AM05 gives TlIn2P3 [#156] (remark: doubtful: it includes the strain energy of another functional's geometry) an enthalpy of formation of -0.07 eV per atom. PBEsol predicts that a neutral Si vacancy (V_Si) (next to 2 Ge, 3 Si and 5 W) in W2MoGe2Si4 [#8] (calculated in a cell of 27 atoms) has a mean outward relaxation of the nearest neighbours around the defect of -0.031 Å and a largest displacement of a host atom of 0.144 Å. PBEsol gives the Li4PCl(11-20) surface [#166] (d_slab = 8.4 Å) an avg. NN distance rNN of 2.392 Å, a separation of the film's two opposite outermost atomic planes of 6.331 Å and a closest atom–atom distance of 2.337 Å. PET-MAD-S 1.6 (machine-learned potential) predicts that the CaMgSi(11-20) surface [#187] (d_slab = 4.6 Å) has a surface energy γ of 0.87 J/m². LAK predicts that Sb2Se2Te [#160] has a computed electronic band gap of 0.32 eV. PBE predicts that Se incorporated on the Br sublattice (Se_Br) in CsK3Br4 [#229] (6.25% Se doping) has a net spin magnetisation per cell of 1 μB and a maximum local spin moment of 0.344 μB. PBEsol gives CsRbAgSbI6 [#99] an enthalpy of formation of -0.95 eV per atom. PBEsol gives a neutral Si antisite on the C site (Si_C) (site 2 of 3) in 6H-SiC (48-atom supercell, C-rich conditions) a formation enthalpy of 5.17 eV. r2SCAN gives a neutral S vacancy (V_S) in In2SiS [#160] (28-atom cell, μi = μi(pure element)) (remark: doubtful: it includes the strain energy of another functional's geometry) a formation enthalpy of 2.12 eV. r2SCAN predicts that fcc Au has a volume of 17.5 Å3/atom. Experimentally, Au (Fm-3m) has a volume of 16.88 Å³/atom (293 K, diffraction). AM05 gives ZrSi2 [Cmcm] (remark: doubtful: it includes the strain energy of another functional's geometry) an enthalpy of formation of -0.79 eV per atom. Experimentally, ZrSi2 (Cmcm) has a formation enthalpy of -159.4 kJ/mol, or -0.5507 eV/atom (orthorhombic, 298 K). PBE0@PBE gives HfSSe [#156] a computed largest energy gap near the Fermi level of 1.627 eV and a computed energy gap between occupied and unoccupied states of 1.627 eV. r2SCAN gives C incorporated on the N sublattice (C_N) in TaNbN2 [#174] (16.7% C doping) a density of states N(E) averaged over approximately EF ± 0.4 eV of 0.125 states/eV per atom. PBE gives CoNiAs2 [#58] a volume of 14.1 Å3/atom. PET-OMat-S (machine-learned potential) gives AlSb [#216] a volume of 30.2 Å3/atom. Experiment gives it a volume of 28.86 Å³/atom (diffraction). PBEsol predicts that the LaRu2P2(101) surface [#139] (d_slab = 3.8 Å) has a work function Φ of 4.49 eV. PBE predicts that Al6P3SbAs2 [#5] has an enthalpy of formation of -0.47 eV per atom. PBE+D4 predicts that the AgCuAl2(100) surface [#44] (d_slab = 8.7 Å) has a work function Φ of 4.11 eV. EAM (force field) predicts that Fe2PtNi [Pmmm] has a lowest zone-center optical phonon frequency (negative if imaginary) of 92.67 cm-1. B3LYP gives natisite-type Li2TiSiO5 a computed largest energy gap near the Fermi level of 5.481 eV and a computed energy gap between occupied and unoccupied states of 5.481 eV. PBE gives GeC [#5] a unit-cell edge length a of 4.188 Å, a lattice parameter b of 20.88 Å and a cell parameter along the c axis of 2.720 Å. r2SCAN gives a neutral Co vacancy (V_Co) in FeCoNi [#107] (27-atom cell, μi = μi(pure element)) (remark: doubtful: it includes the strain energy of another functional's geometry) a formation enthalpy of 1.46 eV. EAM (force field) gives NiAl7 [#187] (remark: doubtful: it relaxed to a cell whose proportions differ from the given one's by over 8%) a volume of 15.6 Å3/atom. PBE+D3(BJ) predicts that the SrMg2N2(11-20) surface [#164] (d_slab = 7.3 Å) has an electron affinity χ of 2.10 eV.